Simulation summary

Li3SrCuN2 in I41md was studied in HSE, where its theoretical minimum direct band gap equals 1.53 eV and its theoretical band-gap energy (incl. SOC) equals 1.33 eV.

AgCoF5 in C2/m was studied in HSE, where its theoretical minimum direct band gap equals 2.86 eV.

Within HSE, PrAsTe in Pnma (remark: 4f levels left out) is found to have a theoretical minimum direct band gap of 0.48 eV, a theoretical band-gap energy (incl. SOC) of 0.40 eV and a theoretical minimum direct band gap with spin-orbit coupling of 0.44 eV.

Within GW (G0W0 from HSE06), Cd2OTe in I-42d is found to have a theoretical minimum direct band gap of 0.91 eV, a renormalisation factor Z at the valence-band maximum of 0.76 and a CBM quasiparticle weight Z of 0.80.

Within GW (G0W0 from r²SCAN), SrRu2O6 in P63/mcm is found to have a theoretical minimum direct band gap of 1.67 eV, a renormalisation factor Z at the valence-band maximum of 0.69 and a CBM quasiparticle weight Z of 0.68. Experiment gives SrRu2O6 (P-31m) a band gap of 0.4 eV (single crystal, 10 K, Ru L3 RIXS).

jarosite-type NaV3(SO4)2(OH)6 was studied in HSE, where its theoretical minimum direct band gap equals 3.12 eV.

cubic Mn3B7O13Br boracite was studied in HSE, where its theoretical minimum direct band gap equals 5.49 eV.

AgCrF4 in P21/c was studied in HSE, where its theoretical minimum direct band gap equals 3.51 eV.

Within HSE, BPS4 in P222 is found to have a theoretical minimum direct band gap of 3.56 eV and a theoretical band-gap energy (incl. SOC) of 3.41 eV. In the lab, BPS4 (alloy, Ibam) shows a band gap of 3.3 eV (UV-vis-NIR spectroscopy).

HgZnF6 in P-1 was studied in HSE, where its theoretical minimum direct band gap equals 0.75 eV, its theoretical band-gap energy (incl. SOC) equals 0.50 eV and its theoretical minimum direct band gap with spin-orbit coupling equals 0.80 eV.

Within r²SCAN+U, Fe(H2PO4)3 in R-3c is found to have a theoretical minimum direct band gap of 3.27 eV.

Cs2Cu2ThTe4 in C2/m was studied in HSE, where its theoretical minimum direct band gap equals 1.04 eV, its theoretical band-gap energy (incl. SOC) equals 0.91 eV and its theoretical minimum direct band gap with spin-orbit coupling equals 0.91 eV.

Within HSE, KTlSr2Cl6 in R3 is found to have a theoretical minimum direct band gap of 5.47 eV, a theoretical band-gap energy (incl. SOC) of 5.20 eV and a theoretical minimum direct band gap with spin-orbit coupling of 5.20 eV.

Within HSE, (H3O)2C2O2N8 in C2/m is found to have a theoretical minimum direct band gap of 4.24 eV and a theoretical band-gap energy (incl. SOC) of 4.24 eV.

CsRbTl2Br4 in P2/m was studied in HSE, where its theoretical minimum direct band gap equals 4.01 eV, its theoretical band-gap energy (incl. SOC) equals 3.69 eV and its theoretical minimum direct band gap with spin-orbit coupling equals 3.79 eV.

Within HSE, Tl2AgIn3F12 in R-3m is found to have a theoretical minimum direct band gap of 4.97 eV, a theoretical band-gap energy (incl. SOC) of 4.86 eV and a theoretical minimum direct band gap with spin-orbit coupling of 4.90 eV.

CsFe2Se3 in Cmcm was studied in HSE, where its theoretical minimum direct band gap equals 2.25 eV.

LaCu2PuO2Te2 in P4mm was studied in HSE, where its theoretical minimum direct band gap equals 1.89 eV.

Ac3ScRh2O9 in P-3m1 was studied in HSE, where its theoretical minimum direct band gap equals 2.97 eV, its theoretical band-gap energy (incl. SOC) equals 2.96 eV and its theoretical minimum direct band gap with spin-orbit coupling equals 2.96 eV.

Within HSE, Mn4GeS8 in F222 is found to have a theoretical minimum direct band gap of 1.11 eV.

Within HSE, RbMgTiBr6 in C2/c is found to have a theoretical minimum direct band gap of 2.65 eV.

C5H5CoN2S2 in P21/c was studied in HSE, where its theoretical minimum direct band gap equals 2.97 eV and its theoretical band-gap energy (incl. SOC) equals 2.86 eV.

Within HSE, HgPuSnCl6 in P312 is found to have a theoretical minimum direct band gap of 1.06 eV.

Within HSE, Li2Cu2ZrS4 in C2/m is found to have a theoretical minimum direct band gap of 0.96 eV and a theoretical band-gap energy (incl. SOC) of 0.96 eV.

NiTa2Te2O10 in P-1 was studied in HSE, where its theoretical minimum direct band gap equals 4.43 eV and its theoretical band-gap energy (incl. SOC) equals 4.34 eV.

CuSe3Br in Pmna was studied in HSE, where its theoretical minimum direct band gap equals 2.21 eV and its theoretical band-gap energy (incl. SOC) equals 1.91 eV. Experimentally, CuSe3Br (phase not stated) has an optical gap of 2.0 eV (single crystal, 298 K, approximate value, spectral reflectance).

Ba4Ru3TaO12 in R-3m was studied in HSE, where its theoretical minimum direct band gap equals 1.62 eV.

ZnV3(P2O7)2 in P21/c was studied in HSE, where its theoretical minimum direct band gap equals 2.64 eV.

NaCuHfS3 in Cmcm was studied in r²SCAN, where its theoretical minimum direct band gap equals 0.96 eV and its theoretical band-gap energy (incl. SOC) equals 0.94 eV. As measured, NaCuHfS3 (Pnma) has a band gap of 1.5 eV (powder, diffuse reflectance).

diindium trioxide in C2/m was studied in HSE, where its theoretical minimum direct band gap equals 2.59 eV and its theoretical band-gap energy (incl. SOC) equals 2.52 eV. Measurements on In2O3 (Ia-3) find an optical gap of 3.7 eV (roughly, the onset of strong absorption, above a weak onset, at an unstated temperature). Measurements on In2O3 (bixbyite) find a band gap of 2.7 eV (approximate, at zone centre, ARPES).

tavorite-type LiMg(SO4)F was studied in HSE, where its theoretical minimum direct band gap equals 8.28 eV and its theoretical band-gap energy (incl. SOC) equals 8.24 eV.

Ba5Bi3F in I4/mcm was studied in r²SCAN+rVV10, where its theoretical minimum direct band gap equals 0.94 eV and its theoretical band-gap energy (incl. SOC) equals 0.36 eV.